Computed values

formula	space group	system	theory	remark	result	observed
langbeinite Tl2Cd2(SO4)3	-	-	AM05	-	calculated band gap Eg 4.3 eV	-
γ′-Ni3Al	-	-	rVV10	-	modulus of elasticity in shear (isotropic) 86.1 GPa; polycrystalline Young's modulus E 223 GPa; isotropic Poisson's ratio 0.295; elastic stiffness coefficient c11 244 GPa; elastic stiffness coefficient c12 151 GPa; elastic stiffness coefficient c13 151 GPa	shear modulus = 77.3 GPa (L1_2), Young's modulus = 200 GPa (L1_2, 298 K), Poisson's ratio = 0.305 (cubic L12, ceramic, 300 K), C11 = 230 GPa, C12 = 149 GPa
Tl2O	R-3m	-	revTPSS	-	a-axis lattice constant 3.506 Å; c-axis lattice parameter 38.089 Å	a = 3.516, c = 37.84 Å (anti-CdI2 polytype, rhombohedral)
B1 LiH	-	geometry: r2SCAN	G0W0@r²SCAN	-	calculated direct band gap 5.46 eV	-
Sc2Al	P63/mmc	-	revPBE	-	spin magnetic moment of Sc 0.00 Bohr magnetons	-
wurtzite-derived ZnSiN2	-	geometry: r2SCAN	G0W0@r²SCAN	-	calculated direct band gap 5.59 eV	-
Hf2SnC MAX phase	-	-	r2SCAN meta-GGA	-	elastic stiffness coefficient c33 273 GPa; elastic stiffness coefficient c44 105 GPa; elastic stiffness coefficient c66 95.8 GPa	-
PbB4O7	Pmn21	-	BLYP	-	average volume per atom 9 Å³ per atom	volume = 8.58 Å³/atom (293 K, diffraction)
cubic perovskite CsSnCl3	-	-	r²SCANh	-	calculated band gap Eg 1.4 eV	band gap = 2.83 eV (cubic perovskite, powder, 300 K, UV-visible diffuse reflectance)
LaTi2Al20	Fd-3m	-	r²SCANh	-	E_form -0.3 eV per atom	-
zircon GdVO4	-	-	r²SCAN+D4	-	a-axis lattice constant 7.193 Å; c-axis lattice parameter 6.332 Å	a = 7.223, c = 6.374 Å (293 K, diffraction)
wurtzite AlN	P63mc	-	LAK	-	a-axis lattice constant 3.112 Å; c-axis lattice parameter 4.993 Å	a = 3.11, c = 4.965 Å (cph)
H4B2O4	P21/c	-	r²SCAN0	-	E_form -1.4 eV per atom	H4B2O4 (phase not stated): formation enthalpy = -1410 kJ/mol (single crystal, 298.15 K, solution reaction calorimetry)
B20 PdGa	-	-	r²SCAN+D3	-	a-axis lattice constant 4.876 Å	a = 4.89 Å (FeSi type)
brucite Mg(OH)2	P-3m1	-	HSEsol, Reuss's bound, as under hydrostatic pressure	-	bulk modulus B 50 GPa	bulk modulus = 39.6 GPa (brucite)
β-NbPt3	-	-	optB86b-vdW	-	E_form -0.7 eV per atom	-
fluorite CdF2	Fm-3m	-	DFT-LDA	without LO-TO splitting	ω_max(Γ) 319 1/cm	highest zone-centre phonon = 315 cm⁻¹ (300 K, Raman scattering)
hexagonal ReB2	-	-	revTPSS	-	bulk modulus B 361 GPa	bulk modulus = 334 GPa
dolomite CaMg(CO3)2	-	-	HSEsol	-	bulk modulus B 101 GPa	bulk modulus = 94 GPa (dolomite)
cubic NaClO3	-	-	r²SCAN+D3	-	clamped-ion dielectric permittivity ε(∞) 2.35	electronic permittivity = 2.26 (square of refractive index, labelled sodium D line)
perovskite NaOsO3	-	-	revPBE+D3	-	modulus of elasticity in shear (isotropic) 92.5 GPa; polycrystalline Young's modulus E 232 GPa; isotropic Poisson's ratio 0.251; elastic stiffness coefficient c11 276 GPa; elastic stiffness coefficient c12 67.3 GPa; elastic stiffness coefficient c13 140 GPa	-
Ca5(PO4)3F	P63/m	-	rVV10	-	average volume per atom 13 Å³ per atom	volume = 12.52 Å³/atom (diffraction)
hexagonal Laves phase ScOs2	-	-	SCAN	-	net spin moment 0.0 μB/atom	-
Pr2Te4O11	C2/c	-	revPBE+D3	-	average volume per atom 15 Å³ per atom	volume = 14.89 Å³/atom (diffraction)